DFT results

[r2SCAN+rVV10] L10 PdAu: atomic volume = 16.0 Å3/atom
[AM05] Nb3TaN4 (P-6m2): atomic volume = 10.4 Å3/atom
[PET-MAD-S 1.6 (machine-learned potential)] SrIn2 (P6_3/mmc): atomic volume = 29.8 Å3/atom
[r2SCAN meta-GGA] LaAuGe (P6_3mc), under uniaxial strain of +1.6% in the [0001] direction: atomic volume = 24.1 Å3/atom; vs lab value: unstrained LaAuGe (P63mc): volume 23.45 Å³/atom (diffraction)
[PET-MAD-S 1.6+D3(BJ) (machine-learned potential)] AlAs: atomic volume = 22.6 Å3/atom; vs lab value: volume 22.67 Å³/atom (diffraction)
[PET-OMat-S (machine-learned potential)] rock-salt PbSe (Fm-3m), +1.2% uniaxial strain along [001]: atomic volume = 30.3 Å3/atom; vs lab value: unstrained PbSe (Fm-3m): volume 28.67 Å³/atom (298 K, diffraction)
[DFT-LDA] SiC (Cmmm): atomic volume = 14.1 Å3/atom; vs lab value: SiC (24-layer polytype, R3m): volume 10.37 Å³/atom (diffraction)
[PET-OMat-S (machine-learned potential)] AlInP2 (P-4m2): atomic volume = 23.4 Å3/atom
[r2SCAN+SOC] hcp La, under 4 GPa pressure: atomic volume = 32.8 Å3/atom; vs lab value: La (Fm-3m) at ambient pressure: volume 37.30 Å³/atom (diffraction)
[DFT (PBEsol)] AlSb, under biaxial strain of +0.5% in the (001) plane: atomic volume = 29.3 Å3/atom; vs lab value: unstrained AlSb (F-43m): volume 28.86 Å³/atom (diffraction)
[revTPSS] cubic Li3Sb, under uniaxial strain of +1% in the [111] direction: atomic volume = 17.2 Å3/atom; vs lab value: unstrained Li3Sb (Fm-3m): volume 17.75 Å³/atom (diffraction)
[MS2] hcp Zn (P63/mmc): atomic volume = 14.1 Å3/atom; vs lab value: volume 15.21 Å³/atom (diffraction)
[DFT (PBEsol)] PtCuAl2 (P2/m): atomic volume = 13.9 Å3/atom
[DFT (PBE)] Y2C (R-3m): atomic volume = 23.0 Å3/atom; vs lab value: volume 22.71 Å³/atom (diffraction)
[SCAN] rhombohedral GeTe, under 1 GPa pressure: atomic volume = 25.8 Å3/atom; vs lab value: GeTe (Fm-3m) at ambient pressure: volume 26.81 Å³/atom (diffraction)
[DFT (PBE)] GeSi5 (I-4m2): atomic volume = 21.0 Å3/atom